Measurements on C15Bi2O15W3 (P-1) find a volume of 17.61 Å³/atom (diffraction). r2SCAN+rVV10+SOC predicts that C15Bi2O15W3 (P-1, #2) has a volume per atom of 16.7 Å³/atom.